{"formula": "GeSnSe4", "sg": "#74", "case": "constrained to the TiSnSe4 lattice", "xc": "DFT (r2SCAN)", "density of states within about 0.4 eV of the Fermi level [states/eV per atom]": 0.158}
{"formula": "Fe3Pt2Mn", "sg": "#123", "xc": "DFT (PBEsol)", "density [g/cm³]": 13.02, "mean distance to the nearest neighbour [Å]": 2.596, "lattice constant a [Å]": 2.699, "lattice constant c [Å]": 10.73, "mean distance from the Fe site to its first shell of neighbours [Å]": 2.682}
{"formula": "GeSe (germanium(II) selenide)", "case": "nanosheet, uniaxially strained in-plane by +1.6%, normal to a shortest lattice vector", "xc": "DFT (PBE)", "remark": "doubtful: the k-points may have missed a band edge, or a crossing of bands", "mean electron mass [m_e]": 0.34}
{"formula": "LuMnNi4In2", "sg": "#166", "case": "+0.8% isotropic strain within the (0001) plane", "xc": "DFT (PBE)", "density of states within about 0.2 eV of the Fermi level [states/eV per atom]": 0.601, "spin polarisation near the Fermi level [%]": -22.48, "largest spin moment on one atom [μB]": 3.636, "energy relative to the unstrained cell [meV/atom]": 1.341, "mean in-plane stress, positive in tension [GPa]": 1.751}
{"formula": "B3NP2", "sg": "#156", "xc": "DFT (PBEsol)", "mean electron mass [m_e]": 0.42}
{"formula": "MoNiSi4", "sg": "#166", "case": "under an applied pressure of 2 GPa", "xc": "rVV10", "remark": "doubtful", "density of states within about 0.2 eV of the Fermi level [states/eV per atom]": 0.256}
{"formula": "AlB3N4", "sg": "#44", "case": "under an applied pressure of 2 GPa", "xc": "PET-OMAD-S+D3(BJ) (machine-learned potential)", "volume [Å³/atom]": 9.5}
{"formula": "Hf3Zr5N8", "sg": "#156", "xc": "MACE-MPA-0 (machine-learned potential)", "bulk modulus [GPa]": 245}
{"formula": "SnSi5C6", "sg": "P3m1", "xc": "HSE06@PBE", "calculated band gap [eV]": 1.60}
{"formula": "Mo3P (trimolybdenum phosphide)", "sg": "#121", "case": "-0.5% isotropic strain within the (001) plane", "xc": "DFT (PBE)", "lattice constant a [Å]": 9.784, "lattice constant c [Å]": 4.865, "density [g/cm³]": 9.093, "mean distance to the nearest neighbour [Å]": 2.466, "shortest distance from Mo to its first shell of neighbours [Å]": 2.433, "longest distance from Mo to its first shell of neighbours [Å]": 3.181, "experiment": "unstrained Mo3P (I-42m): a = 9.793, c = 4.825 Å (173 K, diffraction); unstrained Mo3P (tetragonal, I-42m): density = 9.07 g/cm³"}
{"formula": "rock salt cadmium monoxide", "case": "[110] axis strained uniaxially by +0.8%", "xc": "DFT (PBE)", "remark": "without LO-TO splitting", "top optical phonon [cm-1]": 243, "experiment": "unstrained CdO (rocksalt, Fm-3m): highest zone-centre phonon = 262 cm⁻¹ (infrared measurements)"}
{"formula": "IrPtSi2", "sg": "#25", "xc": "PET-OMat-S (machine-learned potential)", "volume [Å³/atom]": 14.4}
{"formula": "NaLiTaNbO6", "sg": "#146", "case": "+1.5% isotropic strain within the (11-20) plane", "xc": "PET-OMAD-S (machine-learned potential)", "energy relative to the unstrained cell [meV/atom]": 3.426, "mean in-plane stress, positive in tension [GPa]": 3.121}
{"formula": "Pr3InC", "sg": "#221", "xc": "DFT (PBE)", "energy of formation [eV/atom]": -0.40}
{"formula": "SnSi2Ge3", "sg": "#119", "xc": "DFT (PBE)", "volume [Å³/atom]": 24.4}
{"formula": "CdMnTi2O6", "sg": "#146", "xc": "DFT (PBE)", "volume [Å³/atom]": 11.5}
{"formula": "ScAl2N3", "sg": "#186", "case": "constrained to the GaAl2N3 lattice", "xc": "DFT (PBEsol)", "mean electron mass [m_e]": 0.86}
{"formula": "ZrPtSSe3", "sg": "#156", "xc": "r2SCAN+rVV10", "calculated band gap [eV]": 0.00}
{"formula": "SnGe2SiO8", "sg": "#143", "xc": "SevenNet-0 (machine-learned potential)", "volume [Å³/atom]": 19.1}
{"formula": "Cu", "sg": "Fm-3m", "xc": "PET-MAD-S 1.6 (machine-learned potential)", "longitudinal speed of sound in a polycrystal [km/s]": 4.554, "transverse speed of sound in a polycrystal [km/s]": 2.193, "elastic Debye temperature [K]": 325.5, "experiment": "longitudinal speed of sound = 4.86 km/s (298 K, isotropic average from elastic moduli), transverse speed of sound = 2.27 km/s (298 K), Debye temperature = 310 K (fcc, X-ray diffraction)"}
{"formula": "HfZr3O8", "sg": "I-42m", "case": "+2.25% biaxial strain in the (001) plane", "xc": "DFT (PBE)", "lattice constant a [Å]": 5.230, "lattice constant c [Å]": 10.46, "density [g/cm³]": 6.737, "mean distance to the nearest neighbour [Å]": 2.096, "strain normal to the (001) plane [%]": -0.814}
{"formula": "Ca2RuTaO6", "sg": "I4/m", "xc": "MACE-MPA-0 (machine-learned potential)", "volume [Å³/atom]": 12.3}
{"formula": "InGaTe2", "sg": "R3m", "xc": "PET-OMAD-S+D3(BJ) (machine-learned potential)", "bulk modulus [GPa]": 31}
{"formula": "Ba2LuNbO6", "sg": "#123", "case": "ordering with P4/mmm symmetry, 33% of pairs unlike", "xc": "DFT-LDA", "density [g/cm³]": 7.455, "mean distance to the nearest neighbour [Å]": 2.177}
{"formula": "TaP (tantalum monophosphide)", "sg": "#187", "case": "under biaxial strain of +2.4% in the (0001) plane, other dimensions fixed", "xc": "DFT (PBE)", "mean distance to the nearest neighbour [Å]": 2.576, "shortest distance from P to its first shell of neighbours [Å]": 2.576, "longest distance from P to its first shell of neighbours [Å]": 2.576}
{"formula": "Mo3WS8", "sg": "#44", "case": "[001] axis strained uniaxially by -0.75%", "xc": "DFT (PBE)", "hole mass (harmonic mean over directions) [m_e]": 0.686}
{"formula": "EuAg3Hg2", "sg": "#65", "xc": "DFT (PBEsol)", "net moment [μB/atom]": 1.18}
{"formula": "LaYO3 (lanthanum yttriate)", "sg": "#156", "xc": "DFT (r2SCAN)", "remark": "doubtful: it includes the strain energy of another functional's geometry", "energy of formation [eV/atom]": -3.73}
{"formula": "Cu2PbPAs", "sg": "#99", "case": "under an applied pressure of 8 GPa", "xc": "DFT (PBE)", "lattice constant a [Å]": 3.629, "lattice constant c [Å]": 7.260, "density [g/cm³]": 7.643, "mean distance to the nearest neighbour [Å]": 2.467, "shortest distance from P to its first shell of neighbours [Å]": 2.366, "longest distance from P to its first shell of neighbours [Å]": 2.366}
{"formula": "LiBiO2", "sg": "R-3m", "xc": "MACE-MPA-0 (machine-learned potential)", "remark": "without LO-TO splitting", "top optical phonon [cm-1]": 386}
{"formula": "MgZnSSe", "sg": "#160", "xc": "DFT (PBEsol)", "energy of formation [eV/atom]": -0.93}
{"formula": "SnWO5", "sg": "#107", "case": "under an applied pressure of 10 GPa", "xc": "DFT (PBEsol)", "lattice constant a [Å]": 5.270, "lattice constant c [Å]": 8.596, "density [g/cm³]": 5.321, "mean distance to the nearest neighbour [Å]": 1.829, "shortest distance from Sn to its first shell of neighbours [Å]": 1.939, "longest distance from Sn to its first shell of neighbours [Å]": 1.950}